First-principles data

[GGA-PBE] hafnium cobalt germanide (HfCo4Ge2) [P42/mnm], no spin: calculated density = 10.10 g cm⁻³, cohesive energy (E_coh) = 5.15 eV per atom, DOS at EF = 1.40 per eV per atom
[r²SCAN] RbAuBr3 [C2/m]: computed electronic band gap = 0.70 eV
[r²SCAN+rVV10] Tl2TiBr6 [P21/c]: calculated density = 5.78 g cm⁻³, decomposition energy ΔEd (compound minus competing phases) = -49 meV/atom, cohesive energy (E_coh) = 3.27 eV per atom
[r²SCAN+rVV10] sodium molybdenum oxide (NaMo2O4) [P-1]: shear modulus μ = 51.6 GPa, Young modulus = 134 GPa
[r²SCAN] KMg2PS [P3m1]: V/N = 24.4 Å³/atom
[GGA-PBE] sodium lanthanum ruthenium oxide (NaLa2RuO6) [P21/c]: computed electronic band gap = 0.83 eV
[r²SCAN+U fit to orders, mean field] vanadium oxide (VO2) [Pca21], transition: Curie: mean-field TC from exchange constants fitted to the energies of magnetic configurations = 323 K
[r²SCAN] copper indium selenide (CuInSe2) [P3m1]: V/N = 22.3 Å³/atom [measured: CuInSe2 (I-42d): volume 24.30 Å³/atom (293 K, diffraction)]
[r²SCAN+U] chromium tungsten oxide (CrWO4) [Cmmm]: largest atomic magnetic moment = 2.47 Bohr magnetons, spontaneous magnetization = 0.73 T, energy by which FM order is favored over the best competing order = 12 meV per magnetic atom
[GGA-PBE] intermetallic LuMg3Pt3Sn2 [Amm2]: V/N = 20.1 Å³/atom
[r²SCAN] TcCo3 [P63/mmc]: calculated density = 10.04 g cm⁻³, decomposition energy ΔEd (compound minus competing phases) = 144 meV/atom, cohesive energy (E_coh) = 4.97 eV per atom, DOS at EF = 0.88 per eV per atom
[r²SCAN+rVV10] bismuth telluride (Bi2Te) [P-3m1]: V/N = 35.0 Å³/atom
[r²SCAN+rVV10] potassium manganese bromide (K2MnBr6) [I4/m]: net spin moment = 0.00 μB per atom
[r²SCAN+rVV10] MoO2Br2 [Cm]: ΔEf = -1.41 eV per atom [measured: MoO2Br2 (phase not stated): formation enthalpy -641 kJ/mol (298 K, hydrolysis calorimetry)]
[GGA-PBE] rubidium sodium lutetium chloride (Rb2NaLuCl6) [I4/m]: net spin moment = 0.00 μB per atom
[r²SCAN+U] V2O3F3 [P1]: V/N = 12.4 Å³/atom
[r²SCAN linear response] T-La2CuO4 [I4/mmm]: spin-wave bandwidth (linear response) = 531 meV, Weiss temperature from linear-response exchange parameters = -223 K, spin-wave velocity (linear response) = 173.5 km/s, molecular-field Néel point from a linear-response calculation = 479 K
[r²SCAN] D023 MgAg3: compression modulus = 89 GPa
[GGA-PBE] α-NaAlH4: ΔEf = -0.14 eV per atom [measured: formation enthalpy -115.5 kJ/mol (298 K)]
[r²SCAN] OsSi2AsP3 [Cmc21]: V/N = 17.0 Å³/atom
[GGA-PBEsol] chromium manganese silicide (CrMnSi) [P3m1]: V/N = 10.8 Å³/atom
[GGA-PBE] NbMn2B2C [Cmmm]: net spin moment = 0.00 μB per atom
[GW (G0W0 from r²SCAN)] BaBeSiO4 [P63], start: r²SCAN: computed electronic band gap = 7.47 eV
[r²SCAN+rVV10] Pt3Tl2Sn [P63/mmc]: V/N = 21.1 Å³/atom